Calculated properties

| formula | space group | system | method | volume [Å³ per atom] | observed |
|---|---|---|---|---|---|
| wurtzite aluminium arsenide | #186 | -3.6% strain applied along the [0001] axis | DFT-PBEsol | 22.4 | unstrained AlAs (F-43m): volume 22.67 Å³/atom (diffraction) |
| TaNbIr4Al6 | I4/mmm | - | DFT-HSE06 | 14.4 | - |
| Co3In2Ge2 | Immm | - | r²SCAN+rVV10 | 14.8 | - |
| tetragonal Ca4GeSe5 | #79 | - | optB88-vdW | 26.0 | - |
| CdAl2Se4 | I-42m | - | DFT-PBEsol | 25.0 | CdAl2Se4 (I-4): volume 25.20 Å³/atom (diffraction) |
| monoclinic Pb6SSe5 | #12 | under biaxial strain of -1% in the (100) plane | PET-OMat-S (machine-learned potential) | 29.3 | - |
| tetragonal Ca6Cd3Ga2Mg | #107 | - | DFT-PBEsol | 26.1 | - |
| AgCu2I4 | P-42m | -1.2% biaxial strain in the (001) plane | PET-MAD-S 1.6 (machine-learned potential) | 32.2 | - |
| triclinic P4SSe | #2 | - | r²SCAN+D3(BJ) | 22.8 | - |
| orthorhombic ferrous disulfide | - | - | mBEEF | 13.4 | volume 13.61 Å³/atom (diffraction) |
| orthorhombic Mg2O3Zn | #36 | - | DFT-PBEsol | 11.9 | - |
| monoclinic Hf3S6Se2Ta | #12 | - | r²SCAN+D3(BJ) | 22.2 | - |